Computed values

SnNaSb (P4/nmm) by revTPSS (remark: doubtful) → density of states within about 0.2 eV of the Fermi level 0.373 states/eV per atom
NiCo5HfGe6 (Cmm2), under an applied pressure of 15 GPa by vdW-DF-cx → net moment 0.0 μB per atom
CPb2 (Imma) by DFT-PBEsol → computed band gap 0.0 eV
SnIn2CdSb4 (Cm), biaxially strained by +1.5% in the (001) plane by DFT-PBEsol → lattice constant a 15.48 Å, lattice constant b 4.679 Å, lattice constant c 7.876 Å, density 5.618 g/cm³, mean distance to the nearest neighbour 2.815 Å, shortest distance from Cd to its first shell of neighbours 2.783 Å
Zr3C2 (P6_3/mmc), under an applied pressure of 4 GPa by DFT-PBEsol → change in volume -2.816 %
SbGaS3 (R3c), under an applied pressure of 0.5 GPa by DFT-PBE (remark: doubtful) → mean electron mass 0.84 electron masses
K2SeBr6 (Fm-3m) by GLLB-SC → mean electron mass 0.40 electron masses
MoNbTa4C2N4 (P3m1) by MACE-MPA-0 (machine-learned potential) → energy of formation -0.7 eV per atom
Bi2Te3 (R-3m), under an applied pressure of 4.5 GPa by PBE+D3(BJ) → shear modulus (Hill average) 32.65 GPa, Young's modulus (Hill average) 83.72 GPa, elastic constant C11 104.8 GPa, elastic constant C12 29.90 GPa, elastic constant C13 53.91 GPa [experiment: Bi2Te3 (R-3m) at ambient pressure: shear modulus 18 GPa (polycrystal, 300 K, resonant ultrasound), Young's modulus 47 GPa (polycrystal, 300 K, resonant ultrasound), C11 68.47 GPa (single crystal, 300 K, sound velocity), C12 21.8 GPa (280 K, ultrasound), C13 27.04 GPa (single crystal, 300 K)]
OsLiGe2O6 (Fm-3m) by MACE-MPA-0 (machine-learned potential) (remark: without LO-TO splitting) → top optical phonon 768 cm⁻¹
Mg6CdZnSe8 (Cmmm) by DFT-PBEsol (remark: doubtful: it includes the strain energy of another functional's geometry) → energy of formation -1.0 eV per atom
Ga2AlAg3S3Se3 (Cm) by DFT-r2SCAN (remark: doubtful: it includes the strain energy of another functional's geometry) → energy of formation -0.3 eV per atom
NiFe (R-3m) by PET-OMat-S (machine-learned potential) → volume 11 Å³ per atom [experiment: NiFe (P4/mmm): volume 11.49 Å³/atom (diffraction)]
Hf2SrBaO6 (P4/mmm), under an applied pressure of 9 GPa by DFT-r2SCAN (remark: doubtful) → hole mass (harmonic mean over directions) 1.219 m_e
GeSi3 (Pmn2_1), biaxially strained by +3% in the (010) plane by Tersoff (force field) → energy relative to the unstrained cell 21.33 meV/atom, mean in-plane stress, positive in tension 5.284 GPa
Y2AlLaO6 (P3m1) by DFT-PBE → mean electron mass 0.58 electron masses
TiZrPbSnO6 (Imm2), biaxially strained by -1.2% in the (001) plane by DFT-r2SCAN → longest distance from O to its first shell of neighbours 2.088 Å, strain normal to the (001) plane 3.165 %
V4AlTe8 (F-43m) by WC → largest spin moment on one atom 1.620 μB
WO3 (Pm-3m) by PET-MAD-S 1.6 (machine-learned potential) → volume 14 Å³ per atom [experiment: WO3 (P21/c): volume 13.24 Å³/atom (diffraction)]
Co6MoAl (P4/mmm) by PET-OMat-S (machine-learned potential) (remark: without LO-TO splitting) → top optical phonon 337 cm⁻¹
HfWV2N4 (P3m1) by PET-OMat-S (machine-learned potential) → energy of formation -1.0 eV per atom
ZrHf3O8 (P-42m), biaxially strained by +1% in the (001) plane by DFT-PBEsol → lattice constant a 5.086 Å, lattice constant c 5.122 Å, density 9.459 g/cm³, mean distance to the nearest neighbour 2.065 Å, shortest distance from Hf to its first shell of neighbours 2.054 Å, longest distance from Hf to its first shell of neighbours 2.069 Å
Sr2PbSnO6 (C2/m) by DFT-PBE → mean distance from the Sr site to its 12 nearest neighbours 2.980 Å
ZrHfSiO6 (P2) by DFT (LDA) (remark: doubtful) → hole mass (harmonic mean over directions) 2.314 m_e